Compound & Symmetry & Case & Theory & Remark & Result & experimental value \\
\hline
Ta2Cr2C3(0001) & No. 166 & - & r²SCAN & - & γ_surf 1.58 J/m² & - \\
Cr3S4-type FeTi2S4 & - & - & PBEsol+DMFT at 600 K with a fixed double counting, paramagnetic & - & paramagnetic DMFT band gap 0.0 eV; largest instantaneous local magnetic moment along one axis from DMFT 2.90 μB; largest long-lived local moment along one axis in paramagnetic DMFT 2.73 μB & - \\
Cu2Cr3TiS8(01-12) & No. 166 & - & r²SCAN & - & γ_surf 0.70 J/m² & - \\
forsterite (magnesium orthosilicate) & - & - & r²SCAN & - & net magnetization 0.00 Bohr magnetons per atom & - \\
La5Cu6 & No. 65 & - & r²SCAN & the magnetic order is undecided & net magnetization 0.09 Bohr magnetons per atom & - \\
TiCrAs & No. 189 & - & r²SCAN & - & calculated density 6.48 g/cc; decomposition energy ΔE_d (compound minus competing phases) 82 meV/atom; crystal binding energy relative to isolated atoms 4.31 eV atom⁻¹; density of states at the Fermi level 0.68 per eV per atom & - \\
Ba2Ni3N2 & No. 41 & - & r²SCAN & the magnetic order is undecided & net magnetization 0.17 Bohr magnetons per atom & - \\
Ta2NbC2 & No. 15 & - & r²SCAN & - & bulk elastic modulus 255 GPa & - \\
CeRu4As12 & Im-3 & - & r²SCAN & - & formation energy from the elements -0.55 eV atom⁻¹ & - \\
Co5Ni & P-62m & - & r²SCAN & - & bulk elastic modulus 229 GPa & - \\
Cr2SiO4 & Fddd & - & derived from the RPA on the spins' coupling (on r²SCAN+U's orbitals) & - & E_FM − E_AFM for the lowest antiparallel configuration (RPA) 176 meV per magnetic atom & - \\
Sr2NbO4 & No. 139 & - & r²SCAN & - & average volume per atom 14.6 Å³/atom & - \\
MnGe & P63/mmc & (10-10) surface & r²SCAN & - & γ_surf 1.26 J/m² & - \\
Sc3SiTe2 & No. 12 & - & r²SCAN+rVV10 & - & net magnetization 0.00 Bohr magnetons per atom & - \\
FeIr5 & No. 65 & - & r²SCAN+DMFT at 600 K with a fixed double counting, paramagnetic & - & paramagnetic DMFT band gap 0.0 eV; correlation-induced mass enhancement calculated with DMFT 1.34; DMFT electronic specific heat coefficient per formula unit 18.6 mJ/(mol K²); instantaneous on-site magnetic moment m_inst (DMFT) 2.019 μB; long-time μ_loc (DMFT) 0.81 μB & - \\
Zr2Ru5Si3 & No. 166 & - & r²SCAN & - & bulk elastic modulus 241 GPa & - \\
Heusler Pd2MnIn & - & - & r²SCAN & - & formation energy from the elements -0.56 eV atom⁻¹ & - \\
Zr2NbC3 & No. 71 & - & PBEsol+DMFT at 600 K with a fixed double counting, paramagnetic & - & paramagnetic DMFT band gap 0.0 eV; correlation-induced mass enhancement calculated with DMFT 1.03; DMFT electronic specific heat coefficient per formula unit 4.0 mJ/(mol K²); largest instantaneous local magnetic moment along one axis from DMFT 1.65 μB; largest long-lived local moment along one axis in paramagnetic DMFT 0.03 μB & - \\
PtC8S4F12 & No. 14 & - & G0W0 with spin-orbit coupling & - & computed energy band gap 2.81 eV & - \\
YAu3Ga2(310) & No. 62 & - & r²SCAN & - & γ_surf 1.01 J/m² & - \\
Hf5ZrN5 & C2/m & - & r²SCAN & - & calculated density 12.53 g/cc; decomposition energy ΔE_d (compound minus competing phases) 49 meV/atom; crystal binding energy relative to isolated atoms 7.33 eV atom⁻¹; density of states at the Fermi level 0.30 per eV per atom & - \\
CaY2O & No. 166 & - & GGA-PBEsol & - & calculated density 4.06 g/cc; decomposition energy ΔE_d (compound minus competing phases) 150 meV/atom; density of states at the Fermi level 0.92 per eV per atom & - \\
Sr2YOsO6 & No. 14 & - & r²SCAN & - & maximum magnetic moment on an individual atom 1.37 μB; saturation magnetisation μ_0M_s 0.00 T; energy gain of the FM state over the most stable alternative spin configuration -48 meV per magnetic atom & ordered moment 1.91 μB (powder, for Os, neutron diffraction) \\
bridgmanite (magnesium metasilicate) & No. 62 & - & r²SCAN+U & - & formation energy from the elements -2.96 eV atom⁻¹ & formation enthalpy -1445.1 kJ/mol (perovskite (orthorhombic), 298 K) \\
Sr2Bi & No. 139 & - & HSE06 with spin-orbit coupling & - & computed energy band gap 0.00 eV & - \\
CdIn4Sb4S & Imm2 & - & r²SCAN & - & formation energy from the elements -0.32 eV atom⁻¹ & - \\
CaPdZn & Pnma & - & r²SCAN & - & rigidity modulus 25 GPa; Young modulus 67 GPa & - \\
ordered In0.75Ga0.25Bi & No. 215 & - & r²SCAN+rVV10 & - & rigidity modulus 7 GPa; Young modulus 19 GPa & - \\
NbVO4 & P21/c & - & r²SCAN+U & - & calculated density 5.31 g/cc; decomposition energy ΔE_d (compound minus competing phases) 19 meV/atom & - \\
Ba3Br4Cl2 & No. 1 & - & diffusion Monte Carlo on cohesion (with LDA's fixed nodes) & - & DMC cohesive energy 4.32 eV atom⁻¹ & - \\
ScFe4Al8 & No. 139 & - & r²SCAN & - & bulk elastic modulus 123 GPa & - \\
Ba5Bi2O2(111) & No. 12 & - & r²SCAN+rVV10 & - & γ_surf 0.53 J/m² & - \\